Simulation summary

Crystal  Space group  Functional  Remark  Result  expt.
chalcopyrite MgSiAs₂  I4̄2d, no. 122  LDA  -  calculated bandgap energy 1.06 eV  band gap = 1.83 eV
Ni₃S₂  R32, no. 155  r2SCAN  without LO-TO splitting  maximum zone-center phonon frequency (no LO-TO splitting) 357 cm-1  highest zone-centre phonon = 351 cm⁻¹ (Raman)
ZnCd₂S₃  Cmc2₁, no. 36  r2SCAN+D3(BJ)  -  calculated bandgap energy 1.95 eV  -
Li₂Ba₂ZrSe₃S₂  C2/m, no. 12  PET-OMat-S (machine-learned potential)  -  VRH shear modulus G 23.59 GPa; Young's modulus (Voigt–Reuss–Hill average) 58.70 GPa; maximum phonon frequency at Γ (simulation cell) 392.9 cm-1; Poisson's ratio (Hill) 0.244; speed of sound (longitudinal, polycrystalline) 3.989 km s⁻¹; v_t (polycrystal) 2.320 km s⁻¹  -